Calculated properties

2H-AlN, +1% (10-10) biaxial strain by MS2 => electron effective mass 0.28 m_e
Al2ScInN4 in P2/m, +1.6% strain applied along the [001] axis by SevenNet-l3i5+D3(BJ) (machine-learned potential) => volume 10.1 Å³/atom
hexagonal close-packed Ru, -2.4% (10-10) biaxial strain by PBE => lowest optical phonon at the zone centre (negative if imaginary) 209.1 cm⁻¹
TiVW2N2 in C2221, -2% biaxial strain in the (001) plane by PET-OMat-S (machine-learned potential) => energy relative to the unstrained cell 11.38 meV/atom, mean in-plane stress, positive in tension -8.331 GPa
CsCl-type TlI in Pm-3m by LDA => bulk modulus 28 GPa [experiment: TlI (Cmcm): bulk modulus 17.1 GPa]
Mg7SSe6 in Imm2 by MACE-MPA-0 (machine-learned potential) => formation energy -1.28 eV/atom
HgF2 in Fm-3m, at 2.5 GPa by PBEsol (remark: doubtful) => mean electronic relative permittivity 3.899, long-wavelength refractive index (mean over directions) 1.974
KLaZr2O6 in I-42m, at 3 GPa by PBEsol+D3(BJ) => calculated smallest direct gap 3.898 eV
Li16Sb2N8O in R-3 by HSE06@PBE => calculated band gap 3.60 eV
defect chalcopyrite HgAl2Se4, +1.5% (110) biaxial strain by HSE06@PBE => calculated smallest direct gap 2.295 eV
TiNbSiGe in Pmmm, +1% strain applied along the [001] axis by PBEsol => longest distance from Ge to its first shell of neighbours 3.017 Å, mean transverse strain -0.379 %
AgInTe2 in R3m, +1.6% (11-20) biaxial strain by PBE => density of states within about 0.2 eV of the Fermi level 0.211 states/eV per atom, mean Fermi velocity 3.196 10⁵ m/s, energy relative to the unstrained cell 2.399 meV/atom, mean in-plane stress, positive in tension 0.722 GPa
PtPd3Ge4 in Pm by PBEsol => mean distance from the Pd site to its 10 nearest neighbours 2.723 Å
Hf4AlN3 in P6_3/mmc by PET-OMat-S (machine-learned potential) => bulk modulus 189 GPa
Hf3NbO8 in Amm2, -3% strain applied along the [010] axis by WC => volume 10.7 Å³/atom
CdZnSe2 in P-4m2 by HSE06@PBE => calculated smallest direct gap 1.720 eV [experiment: CdZnSe2 (alloy, F-43m): band gap 2.1 eV (experimental value quoted from Adachi's 2009 compilation)]
Ta2NbN3 in Imm2 by PBE => density of states within about 0.4 eV of the Fermi level 0.078 states/eV per atom
In4AlAs5 in I-4 by SevenNet-0 (machine-learned potential) => formation energy -0.28 eV/atom
BiSbSeTe2, 2D sheet by revTPSS (remark: doubtful) => electron affinity 4.54 eV
SrPbZrTiO6 in I-4 by PBEsol (remark: doubtful: it includes the strain energy of another functional's geometry) => formation energy -3.08 eV/atom
PbCoAsO5 in C2/m by PBE+U => formation energy -1.44 eV/atom
BaSrZr2O6 in P4/mmm, +1.6% uniaxial strain along [100], other dimensions held by MACE-MPA-0 (machine-learned potential) => energy relative to the unstrained cell 3.403 meV/atom, uniaxial stress, positive in tension 4.386 GPa
Pb2TiSnO6 in P4/mmm by PBE (remark: doubtful: it includes the strain energy of another functional's geometry) => formation energy -1.74 eV/atom
Al4PAs3 in Pmm2, +1% (001) biaxial strain by PBEsol => lattice constant a 4.020 Å, lattice constant b 8.040 Å, lattice constant c 5.566 Å, density 3.357 g/cm³, mean distance to the nearest neighbour 2.425 Å, shortest distance from As to its first shell of neighbours 2.458 Å